AlAuCuPt (Pmmm), at p = 9 GPa by PBEsol => density of states N(E) averaged over approximately EF ± 0.2 eV 0.346 states/eV per atom
HfSn3S8 (P2/m), -0.5% biaxial strain in the (001) plane by PET-OMAD-S+D3(BJ) (machine-learned potential) => energy relative to the unstrained structure 0.434 meV atom⁻¹, mean in-plane stress σ∥ (positive = tensile) -0.671 GPa
chromium sesquioxide (R-3c), +2.25% [11-20] uniaxial strain by PBEsol => net magnetic moment μ 0.00 μB per atom
ordered In₀.₇₅Sc₀.₂₅N (Pc) by r²SCAN => crystallographic density Dx 6.023 g cm⁻³, average distance from each atom to its closest neighbor 2.134 Å, unit cell dimension a 5.649 Å, b lattice parameter 7.081 Å, c-axis length 6.140 Å, lattice parameter β (conventional cell) 90.02 degrees
Be₃S₃SeZn (R3m) by PET-OMat-S (machine-learned potential) (remark: without LO-TO splitting) => highest Γ-point phonon frequency 605 cm-1
demicheleite-(I) (bismuth thioiodide) by r2SCAN+D4 (remark: without LO-TO splitting) => highest Γ-point phonon frequency 295 cm-1; vs experiment: BiSI (Pnma): highest zone-centre phonon 284 cm⁻¹ (film, Raman)
NaO₂V (R-3m) by PBE (remark: not the ground state) => maximum atom-resolved spin moment 1.484 Bohr magnetons; vs experiment: NaO2V (C2/m): ordered moment 0.98 μB (powder, for V)
niobium monophosphide (P-6m2), under biaxial strain of +1.5% in the (0001) plane by PBEsol => unit cell dimension a 3.340 Å, c-axis length 3.283 Å, crystallographic density Dx 6.484 g cm⁻³, average distance from each atom to its closest neighbor 2.533 Å, shortest P–neighbor distance in the first coordination shell 2.533 Å, longest P–X distance (X = first-shell neighbor) 2.533 Å; vs experiment: unstrained NbP (tetragonal, I41md): density 6.5 g/cm³ (298 K)
SnTe₄Ti (P2/m), -1% [010] uniaxial strain by PBE+D3(BJ) => V/N 28.5 Å^3/atom
ordered Sn₀.₃₇₅Si₀.₁₂₅Ge₀.₅ (P-43m), under biaxial strain of +1.2% in the (001) plane by MACE-MPA-0 (machine-learned potential) => energy relative to the unstrained structure 1.445 meV atom⁻¹, mean in-plane stress σ∥ (positive = tensile) 0.707 GPa
magnesium monoxide (P4/mmm) by LDA (remark: doubtful: it relaxed to a cell whose proportions differ from the given one's by over 8%) => calculated bandgap energy 1.64 eV; vs experiment: MgO (rock-salt, Fm-3m): band gap 7.8 eV (approximate)
LiZnF3 (Pnma) by r²SCAN => heat of formation -2.82 eV atom⁻¹
ordered Sn₀.₅Si₀.₅AlO₃ (P-6m2), at p = 3 GPa by revPBE => calculated bandgap energy 0.00 eV
yttrium orthotantalate (P-4m2), at p = 4.5 GPa by PBE => calculated bandgap energy 2.41 eV; vs experiment: YTaO4 (P2/c): optical gap 5.1 eV (at an unstated temperature, from absorption and luminescence, on a powder)
CoCu3 (I4/mmm) by PET-OMat-S (machine-learned potential) => bulk modulus B0 151 GPa
Al₃As₅Ga₃Sb (P3m1) by r²SCAN => G_VRH 43.69 GPa, Young's modulus E in the Hill approximation 108.5 GPa, C11 135.8 GPa, C12 41.27 GPa, C13 32.82 GPa
GdOBr (P4/nmm), -3% biaxial strain in the (001) plane, other dimensions held by LDA => maximum atom-resolved spin moment 6.870 Bohr magnetons
ordered PbHf₀.₅Ti₀.₅O₃ (R3m) by PBE+U => calculated lowest direct bandgap 2.891 eV
rock-salt ZrN (Fm-3m) by PBE => bulk modulus B0 252 GPa; vs experiment: bulk modulus 216 GPa (single crystal, from measured single-crystal elastic constants)
Si6C5Ge (Cm), -1.5% biaxial strain in the (010) plane by PBEsol => V/N 11.5 Å^3/atom
cobalt(II,III) sulfide (Fd-3m), +0.8% [001] uniaxial strain by PBE => density of states N(E) averaged over approximately EF ± 0.4 eV 0.666 states/eV per atom, energy relative to the unstrained structure 0.334 meV atom⁻¹, applied uniaxial stress (σ > 0 for tension) 1.089 GPa
C₂LiO₆P (R32) by PBE => crystallographic density Dx 2.557 g cm⁻³, average distance from each atom to its closest neighbor 1.474 Å, unit cell dimension a 4.648 Å, c-axis length 16.44 Å, average distance from the P site to its 6 nearest neighbors 2.100 Å
tetragonal NbRu, at p = 6 GPa by PBEsol => relative change in volume ΔV/V0 -2.192 %
ordered MoS₀.₂₅Se₀.₂₅Te₁.₅, 2D sheet by r2SCAN+D3(BJ) (remark: doubtful) => work function 4.86 eV
GeS₄Sc₂ (I-4m2) by PBEsol => crystallographic density Dx 3.469 g cm⁻³, average distance from each atom to its closest neighbor 2.534 Å, unit cell dimension a 5.189 Å, c-axis length 10.34 Å, average distance from the Sc site to its 6 nearest neighbors 2.571 Å
NaMgSb (P4/nmm) by SevenNet-l3i5 (machine-learned potential) => lowest zone-center optical phonon frequency (negative if imaginary) 59.69 cm-1
hcp Ag (P63/mmc) by r²SCAN => lowest zone-center optical phonon frequency (negative if imaginary) 68.93 cm-1
ZrTi3Mo4Si8 (C2), -0.75% uniaxial strain along [100] by PBEsol => unit cell dimension a 5.867 Å, b lattice parameter 10.29 Å, c-axis length 8.440 Å, crystallographic density Dx 5.864 g cm⁻³, average distance from each atom to its closest neighbor 2.564 Å, shortest Mo–neighbor distance in the first coordination shell 2.530 Å
beta-Fe₂O₅P, ε = +1.6% along [001], all other strain components zero by MACE-MPA-0 (machine-learned potential) => energy relative to the unstrained structure 1.820 meV atom⁻¹, applied uniaxial stress (σ > 0 for tension) 3.103 GPa
HfN₄Si₂ (Imma), constrained to the GeSi₂N₄ lattice by r2SCAN+rVV10 => calculated lowest direct bandgap 1.046 eV
titanium orthosilicate (F-43m), constrained to the ZrSiO₄ lattice by PBE => calculated lowest direct bandgap 3.503 eV
indium mononitride by PBE (remark: without LO-TO splitting) => highest Γ-point phonon frequency 538 cm-1; vs experiment: InN (F-43m): highest zone-centre phonon 457 cm⁻¹ (film, Raman scattering)